Computed values

crystal  theory  remark  result  expt.
B1 niobium carbide  MACE-MPA-0 (a learned potential that was trained on PBE), at its own relaxed structure and not DFT's  -  cell volume per atom 11.4 A^3/atom  volume 11.16 Å³/atom (diffraction)
hexagonal cadmium selenide  PBE0  the highest of several in any direction  longitudinal optical phonon frequency at the Γ point 205 1/cm  zone-centre LO phonon 218 cm⁻¹ (hexagonal, infrared lattice spectra)